Calculated properties

AgCu2Sn [F-43m]
functional: PBE
atomic volume: 16.5 A^3/atom

CdGa2SnSb4 [Cm]
functional: PET-OMAD-S (machine-learned potential)
remark: without LO-TO splitting
highest phonon wavenumber at q = 0 (without LO–TO splitting): 204 1/cm

alpha-aluminum phosphate, -1.5% uniaxial strain along [11-20]
functional: PBEsol
calculated Eg^dir: 5.758 eV

Sn2C3Si3 [Cm], +2.25% uniaxial strain along [001]
functional: SCAN
average DOS within approximately ±0.2 eV of the Fermi level: 0.138 states/eV per atom

HfSn3O8 [I-42m], at 10 GPa
functional: optB88-vdW
conduction-band effective mass: 0.25 m₀

Ge2SiC [Cm]
functional: LDA
atomic volume: 16.7 A^3/atom

ordered InP0.25Sb0.75 [P3m1], +0.8% biaxial strain in the (0001) plane
functional: PBEsol
atomic volume: 32.6 A^3/atom

SnTiC2 [R-3m]
functional: PBEsol
calculated density: 6.824 g/cm^3
⟨dNN⟩: 2.238 Å
a-axis lattice constant: 3.215 Å
lattice parameter c: 15.55 Å
average nearest-neighbor distance at the 3-coordinate C site: 2.211 Å

hcp Al [P63/mmc]
functional: PET-OMAD-S (machine-learned potential)
remark: without LO-TO splitting
highest phonon wavenumber at q = 0 (without LO–TO splitting): 305 1/cm

germanium, at 1.5 GPa
functional: GFN1-xTB (tight binding)
atomic volume: 23.9 A^3/atom
lab value: Ge (Fd-3m) at ambient pressure: volume 22.63 Å³/atom (diffraction)

ordered WS1.25Te0.75 [Cm], -2.4% biaxial strain in the (100) plane
functional: MACE-MPA-0+D3(BJ) (machine-learned potential)
strain energy: 15.38 meV atom⁻¹
⟨σ∥⟩ (tension positive): -5.121 GPa

TaWN2 [P3m1], -1% uniaxial strain along [0001]
functional: PET-OMat-S (machine-learned potential)
atomic volume: 12.5 A^3/atom

EuCdZnP2 [P3m1], -3% biaxial strain in the (11-20) plane
functional: PBEsol
calculated VBM–CBM gap: 0.00 eV

ordered Na0.5Li0.5S [P63/mmc]
functional: SevenNet-l3i5 (machine-learned potential)
atomic volume: 19.5 A^3/atom

L10 NiZn, -2.4% biaxial strain in the (001) plane, other dimensions held
functional: PBE
average DOS within approximately ±0.2 eV of the Fermi level: 0.305 states/eV per atom
mean Fermi velocity ⟨vF⟩: 7.433 10⁵ m/s
strain energy: 15.21 meV atom⁻¹
⟨σ∥⟩ (tension positive): -8.408 GPa

AgO2 [Fd-3m]
functional: MACE-MPA-0 (machine-learned potential)
atomic volume: 16.1 A^3/atom

PbCdSSe [P3m1], on the lattice of PbZnSSe
functional: HSE06@PBE
calculated VBM–CBM gap: 0.50 eV

Cd5S3SeTe [R3m]
functional: PBEsol
formation energy: -0.53 eV per atom

wurtzite gallium phosphide [P63mc], +1% biaxial strain in the (10-10) plane
functional: PBEsol
remark: without LO-TO splitting
highest phonon wavenumber at q = 0 (without LO–TO splitting): 357 1/cm
lab value: unstrained GaP (F-43m): highest zone-centre phonon 364.8 cm⁻¹ (far-infrared ellipsometry)

ordered Mg0.5Zn0.5Si0.5Ge0.5O3 [R3], +3% biaxial strain in the (0001) plane
functional: PBE
(0001) out-of-plane strain: -1.519 %

BaCl2 [Pnma], -1.5% biaxial strain in the (100) plane
functional: rSCAN
conduction-band effective mass: 0.65 m₀

ordered Sc0.5In0.5N [R-3m], +4.5% uniaxial strain along [1-100], other dimensions held
functional: PBE
remark: doubtful
hole effective mass (harmonic mean over directions): 0.434 m₀

PbGe7 [P3m1], +2% uniaxial strain along [0001]
functional: PBE
a-axis lattice constant: 4.153 Å
lattice parameter c: 14.13 Å
calculated density: 5.629 g/cm^3
⟨dNN⟩: 2.552 Å
minimum first-shell coordination distance d_min of Pb: 2.688 Å
distance from lead to the furthest atom in its first coordination sphere: 2.796 Å

Si2CO6 [C2], at 2.5 GPa
functional: HSE06@PBE
calculated VBM–CBM gap: 8.38 eV